Simulation summary

* In$_3$PAs$_2$ (P3m1): DFT (PBEsol) cell volume per atom 27.3 Å³ per atom
* MoLi$_5$NAs$_2$ (P4/mmm): r2SCAN meta-GGA (remark: doubtful: it includes the strain energy of another functional's geometry) ΔH$_f$ -0.57 eV per atom
* ordered InP$_{0.25}$Sb$_{0.75}$ (P3m1), biaxial ε$_∥$ = -1.6%, (0001) plane: DFT (PBEsol) relative change in the (0001) interplanar spacing 0.925 %
* LaYNb2O8 (P2): DFT (PBEsol) effective mass of electrons 1.76 m₀
* CdK$_4$As$_2$ (R$\bar{3}$m), fixed K$_4$ZnAs$_2$ cell: HSE06@PBE computed minimum direct band gap 1.509 eV
* ordered Ga$_{0.5}$In$_{0.5}$N (P$\bar{6}$2m): r²SCAN+rVV10 cell volume per atom 16.9 Å³ per atom
* GeCO4 (Cc): PW91 cell volume per atom 12.5 Å³ per atom
* Mg$_2$CaLi (P4/mmm): PBE+D3(BJ) cell volume per atom 24.3 Å³ per atom
* Sr2ZrSnO6 (I4/m), +1% biaxial strain in the (110) plane: DFT (PBEsol) (remark: doubtful) m$_h$* (harmonic average over directions) 2.181 m₀
* hcp elemental silver (P6$_3$/mmc), biaxial ε$_∥$ = -2%, (0001) plane: PET-OMat-S (machine-learned potential) cell volume per atom 17.5 Å³ per atom [experiment: unstrained Ag (P63/mmc): volume 17.81 Å³/atom (diffraction)]
* Hf$_3$Si$_3$N$_8$ (R3): PET-OMat-S (machine-learned potential) (remark: without LO-TO splitting) highest optical phonon frequency at Γ 899 cm^-1
* BiMn$_2$CuSe$_4$ (Cm), uniaxially strained by -1% along [010]: DFT (PBEsol) cell volume per atom 23.8 Å³ per atom
* Bi$_5$Pb (P$\bar{6}$2m), under 6 GPa pressure: DFT (PBEsol) (remark: doubtful) electronic DOS in a window of about ±0.2 eV centered on the Fermi energy 0.519 states/eV per atom
* ordered Sn$_{0.625}$Ge$_{0.375}$O (Cm), under 1 GPa pressure: rev-vdW-DF2 computed E$_g$ 1.33 eV
* Li3Co3VO8 (C2/m): PBE+U ΔH$_f$ -1.86 eV per atom
* WTeSe, atomically thin sheet, strained +2.25% along both in-plane axes: HSE03 computed E$_g$ 1.50 eV